formula	symmetry	experimental value	functional	average volume per atom [A^3/atom]
Cd5Zn	P-6m2	-	r2SCAN	21
CuAl2-type Ta2Ni	I4/mcm	volume 15.69 Å³/atom (diffraction)	PET-OMAD-S (machine-learned potential)	15